r²SCAN+rVV10 run on AsH7Si7 in P1 finished: volume = 15.3 Å^3/atom
r²SCAN+rVV10 run on molybdenum selenide (MoSe2) in P31m finished: volume = 21.2 Å^3/atom
r²SCAN run on iodide sodalite (Al3INa4O12Si3) finished: volume = 15.9 Å^3/atom; vs measured: volume = 16.02 Å³/atom (293 K, diffraction)
r²SCAN+rVV10 run on Cl6Li2Se in P-31m finished: volume = 20.6 Å^3/atom
r²SCAN+rVV10 run on CoGaCrS4 in P3m1 finished: volume = 18.6 Å^3/atom
r²SCAN run on InO6SbSn in P312 finished: volume = 12.2 Å^3/atom
r²SCAN+rVV10 run on NNbO2Rb2 in Cmce finished: volume = 20.7 Å^3/atom
r²SCAN+rVV10 run on cesium lutetium hafnium sulfide (Cs3Lu3Hf2S10) in Cm finished: volume = 28.8 Å^3/atom
r²SCAN run on Mo-Cu-Be compound Mo2CuBe3 in R-3m finished: volume = 10.9 Å^3/atom
r²SCAN+rVV10 run on Br4NaSb in Pnna finished: volume = 31.6 Å^3/atom
r²SCAN+rVV10 run on Bi2GeSe3Te in R3m finished: volume = 28.3 Å^3/atom
r²SCAN+rVV10 run on sodium copper aluminum antimonide (Na2CuAlSb2) in Ibam finished: volume = 23.2 Å^3/atom
PBEsol run on Li-Ca-Mg-Cd compound Li2CaMg2Cd5 in P4/mmm finished: volume = 20.4 Å^3/atom
r²SCAN+rVV10 run on ruthenium lead hydride (RuPb2H6) in Fm-3m finished: volume = 11.5 Å^3/atom
r²SCAN run on La3InAl2H18 in P-3 finished: volume = 10.0 Å^3/atom
r²SCAN run on AuAl8 in Cmmm finished: volume = 16.9 Å^3/atom
r²SCAN+rVV10 run on tin sulfide (SnS) in I41/amd finished: volume = 23.9 Å^3/atom; vs measured: SnS (Pnma): volume = 24.19 Å³/atom (diffraction)
r²SCANh run on Ge2SbP3 in Pnma finished: volume = 25.0 Å^3/atom
r²SCAN run on BaTiO2F2 in Cc finished: volume = 14.3 Å^3/atom
r²SCAN+rVV10 run on B2HfO6Zn in R-3 finished: volume = 9.7 Å^3/atom
PBE run on Ba-Au-Bi compound Ba2AuBi4 in Amm2 finished: volume = 35.1 Å^3/atom
r²SCAN run on 1T-ZrS2 in P-3m1 finished: volume = 24.0 Å^3/atom
r²SCAN run on Zr7Rh3 in P63mc finished: volume = 20.9 Å^3/atom
r²SCAN+rVV10 run on magnesium tungsten oxide (MgWO4) in Pbcn finished: volume = 10.5 Å^3/atom; vs measured: MgWO4 (P2/c): volume = 11.00 Å³/atom (diffraction)